Calculated properties

Cs2MgSnTe4 [I-42m, No. 121]; PBEsol+D3(BJ); computed smallest direct gap: 1.444 eV
NaAgC2N2 [R-3m]; r2SCAN+D3(BJ); computed widest gap near the Fermi level: 2.646 eV; computed gap between filled and empty levels: 2.646 eV
(100) MgPb2Sn2Se5 surface [Imm2, No. 44], 8.3 Å film; PBEsol; electron affinity: 3.63 eV
RuTlOCl4, Se substituting for Cl in a sheet, 1 in 16; PET-OMAD-S (machine-learned potential); substitution energy: 1.06 eV
SrGe2O5 [P-1, No. 2], Al dopant on a Ge site (Al_Ge) (site 1 of 3), 1 in 8; PBEsol; net spin moment of the cell: 1 μB; largest spin moment on one atom: 0.233 μB
MnNi2, (001) film, about 11 Å thick ({100} on the underlying cubic axes), with Pd for the outermost Mn; PBEsol; mean distance to the nearest neighbour: 2.445 Å; height between the outermost atoms: 9.251 Å; distance from a replaced site to the nearest atom of the rest of the film: 2.492 Å
(100) B11 TiAu surface, 6.6 Å film; r2SCAN; surface energy: 2.01 J/m2
(110) CaTiF6 surface [Fm-3m, No. 225], 11.6 Å film; HSE12s; ionization energy: 10.89 eV
β-BeO, Se dopant on a Be site (Se_Be), 3.12% Se; r2SCAN; computed widest gap near the Fermi level: 2.461 eV; computed gap between filled and empty levels: 2.461 eV; vs measured: undoped BeO (P63mc): band gap 10.6 eV
(100) CdSbP surface [C2, No. 5], 4.4 Å film; HSE06; computed band gap: 1.59 eV
TiAuAl [P6_3/mmc, No. 194]; PBEsol; density of states within about 0.2 eV of the Fermi level: 0.907 states/eV per atom
Mg3IrCu2 [P-3m1, No. 164], neutral missing Mg atom (v_Mg) (next to 7 Cu, 1 Ir and 6 Mg), 48-atom cell, from the pure elements; mBEEF (remark: doubtful: it includes the strain energy of another functional's geometry); formation energy: 1.58 eV
Ta2WGe3Si3 [C2], neutral Ta vacancy, 27-atom cell; r2SCAN+rVV10; density of states within about 0.4 eV of the Fermi level: 0.278 states/eV per atom
hexagonal MnFeP [P-62m, No. 189], neutral P-on-Fe antisite defect (P_Fe), 27-atom cell; r2SCAN; density of states within about 0.4 eV of the Fermi level: 0.467 states/eV per atom; spin polarisation near the Fermi level: -7.38 %; net spin moment of the cell: 38.29 μB; largest spin moment on one atom: 3.294 μB
AuI [Cmme], Te substituting for I, 1 in 16; r2SCAN+D3(BJ); net spin moment of the cell: 1 μB; largest spin moment on one atom: 0.408 μB
Hf3VAl2C2 [P3m1], (11-20) surface, 7.9 Å film; PBEsol; density of states within about 0.2 eV of the Fermi level: 0.632 states/eV per atom; spin polarisation near the Fermi level: 2.32 %; largest spin moment on one atom: 0.541 μB
GaP [R-3m]; PBEsol; volume: 20.2 Å³/atom; vs measured: GaP (F-43m): volume 20.24 Å³/atom (diffraction)
Co2Pt3Cu7 [Cmmm, No. 65]; r2SCAN; density of states within about 0.4 eV of the Fermi level: 0.503 states/eV per atom; spin polarisation near the Fermi level: -37.17 %; largest spin moment on one atom: 2.106 μB; energy of mixing from Co5Cu7 and Pt5Cu7 in the Cmmm structure: -51.07 meV/atom
ZrPtSe4 [C2/m, No. 12]; rVV10 (remark: without LO-TO splitting); highest zone-center phonon frequency: 246 cm-1
Ta4Nb2MoWCo4 [Amm2, No. 38]; PBEsol; volume: 14.7 Å³/atom
Ba2TiNbO6 [P4/mmm, No. 123], neutral Nb self-interstitial (Nb_i), 30-atom cell; AM05; density of states within about 0.4 eV of the Fermi level: 0.306 states/eV per atom
In2GeTe6 [C2/c]; r2SCAN (remark: without LO-TO splitting); highest zone-center phonon frequency: 238 cm-1
(10-10) FeAl6Si2 surface [P-62m, No. 189], 17.3 Å film; BEEF-vdW; density of states within about 0.2 eV of the Fermi level: 0.288 states/eV per atom
BiAlO3, (001) film, about 10 Å thick (on the ordered crystal's own axes); HISS+SOC; computed band gap: 3.01 eV
(010) Hg3SeTe2 surface [Imm2, No. 44], 6.8 Å film; r2SCAN+D3(BJ)-ATM+SOC (remark: doubtful: it includes the strain energy of another functional's geometry); surface energy: 0.26 J/m2
In5N2PAs2 [Cm]; r2SCAN; lattice constant a: 6.779 Å; lattice constant b: 20.17 Å; lattice constant c: 3.948 Å
RuRh3Al4 [Pmmm, No. 47]; PBEsol+DMFT; largest lasting moment of a d shell in the paramagnet: 0.068 μB; largest instantaneous moment of a d shell: 1.354 μB
NbW2Pt2Si6 [Cm, No. 8]; PET-OMAD-S (machine-learned potential); formation energy: -0.37 eV/atom
Pb8SSe6Te [Cmmm], neutral Pb vacancy (next to 1 S and 5 Se), 32-atom cell; r2SCAN; mean outward shift of the defect site's first shell of neighbours: 0.110 Å; largest shift of a host atom: 0.155 Å
Sc5GaN6 [C2/m, No. 12]; HSE06; computed smallest direct gap: 2.453 eV
VTaC2 [P3], Nb substituting for Ta (site 3 of 3), 1 in 9; PET-MAD-S 1.6 (machine-learned potential); substitution energy: 0.15 eV
Cu3AsS4 [P-43m], B substituting for Cu, 1 in 12; r2SCAN; density of states within about 0.4 eV of the Fermi level: 0.350 states/eV per atom